First-principles data

[HSE06 hybrid DFT] Li2CdW2O8 in P-1, no. 2: calculated band gap Eg = 4.64 eV
[r2SCAN+U] LiMn2(P2O7)2 in P1: calculated band gap Eg = 0.41 eV
[r2SCAN meta-GGA] Lu3Pt4 in R-3, no. 148: calculated band gap Eg = 0.00 eV
[r2SCAN+rVV10] BaCuTaS4 in P2_1/m, no. 11: calculated band gap Eg = 1.49 eV
[HSE06 hybrid DFT] Nd3CuSnS7 in P6_3, no. 173 (remark: 4f levels left out): calculated band gap Eg = 2.75 eV
[HSE06 hybrid DFT] CsTl(HF2)2 in I422, no. 97: calculated band gap Eg = 6.46 eV
[r2SCAN meta-GGA] Ca2Ti2SnO8 in C2/m, no. 12: calculated band gap Eg = 3.45 eV
[r2SCAN meta-GGA] Mg14MnBi in Amm2, no. 38: calculated band gap Eg = 0.00 eV
[HSE06 hybrid DFT] C4H14N16O2 in P-1: calculated band gap Eg = 4.49 eV
[HSE06 hybrid DFT] Y6CS5 in C2/m: calculated band gap Eg = 0.00 eV
[HSE06 hybrid DFT] LaTi11O20 in P-1, no. 2: calculated band gap Eg = 1.29 eV
[HSE06 hybrid DFT] Ca2InSbO6 in P21/c: calculated band gap Eg = 4.10 eV; vs measured: band gap 4.5 eV (powder, diffuse reflectance)